Calculated properties

ZrO2 in P42/nmc
functional: DFT-PBEsol
Hill shear modulus: 76.81 GPa
Young's modulus (Voigt–Reuss–Hill average): 203.1 GPa
C11: 372.6 GPa
C12: 223.3 GPa
C13: 65.36 GPa
experimental value: Young's modulus = 200 GPa (tetragonal, ceramic); ZrO2 (baddeleyite, P21/c): shear modulus = 97 GPa

W3GeSi5 in Cm
functional: PET-OMAD-S (machine-learned potential)
Hill shear modulus: 163.3 GPa
Young's modulus (Voigt–Reuss–Hill average): 389.2 GPa
Poisson's ratio ν_H in the Hill approximation: 0.192
longitudinal sound speed in the polycrystalline material: 6.432 km s⁻¹
transverse elastic wave velocity in the polycrystal: 3.972 km s⁻¹
θ_D from elastic constants: 546.1 K

ordered Sn0.5Ge0.5S in P4/mmm
functional: DFT-PBE
Hill shear modulus: 36.64 GPa
Young's modulus (Voigt–Reuss–Hill average): 90.73 GPa
C11: 104.0 GPa
C12: 53.95 GPa
C13: 14.77 GPa
C33: 144.7 GPa

SrHfZn6Ge3 in P-6
functional: PET-OMat-S (machine-learned potential)
Hill shear modulus: 32.17 GPa
Young's modulus (Voigt–Reuss–Hill average): 83.63 GPa
C11: 110.4 GPa
C12: 53.76 GPa
C13: 45.62 GPa
C33: 115.4 GPa

β-Mg3As2
functional: BLYP+D3(BJ)
Hill shear modulus: 32.41 GPa
Young's modulus (Voigt–Reuss–Hill average): 83.21 GPa
C11: 116.5 GPa
C12: 56.72 GPa
C13: 30.77 GPa

ordered CdS0.5Se0.25Te0.25 in Cm
functional: Stillinger-Weber (force field)
Hill shear modulus: 31.14 GPa
Young's modulus (Voigt–Reuss–Hill average): 78.29 GPa

TaWCN in R3m
functional: PET-MAD-S 1.6 (machine-learned potential)
Hill shear modulus: 93.58 GPa
Young's modulus (Voigt–Reuss–Hill average): 253.3 GPa
C11: 420.1 GPa
C12: 227.7 GPa
C13: 216.5 GPa
C33: 427.2 GPa

InS in P63/mmc, on the lattice of InSe
functional: MACE-MPA-0+D3(BJ) (machine-learned potential)
Hill shear modulus: 10.36 GPa
Young's modulus (Voigt–Reuss–Hill average): 22.69 GPa
C11: 58.42 GPa
C12: 13.48 GPa
C13: -3.42 GPa
C33: 5.14 GPa

anatase HfO2 in I41/amd
functional: MACE-MPA-0 (machine-learned potential)
Hill shear modulus: 45.59 GPa
Young's modulus (Voigt–Reuss–Hill average): 125.2 GPa
energy difference ΔE with respect to the Pca21 phase: -19.95 meV/atom
experimental value: HfO2 (P21/c): shear modulus = 109.2 GPa (powder, sonic resonance at room temperature); HfO2 (monoclinic, P21/c): Young's modulus = 240 GPa (298 K)

Rb2PdC2 in P-3m1, with the lattice vectors of K2PdC2
functional: PET-OMat-S+D3(BJ) (machine-learned potential)
Hill shear modulus: 15.59 GPa
Young's modulus (Voigt–Reuss–Hill average): 42.24 GPa
C11: 51.01 GPa
C12: 35.10 GPa
C13: 20.90 GPa
C33: 250.0 GPa

In2GaN3 in I-4m2
functional: DFT-PBEsol
Hill shear modulus: 64.32 GPa
Young's modulus (Voigt–Reuss–Hill average): 168.6 GPa
C11: 255.4 GPa
C12: 63.56 GPa
C13: 124.2 GPa
C33: 201.5 GPa

PtAs2 in Pa-3
functional: DFT-PBE
Hill shear modulus: 83.28 GPa
Young's modulus (Voigt–Reuss–Hill average): 206.8 GPa
C11: 287.4 GPa
C12: 56.52 GPa
C44: 66.78 GPa
Poisson's ratio ν_H in the Hill approximation: 0.242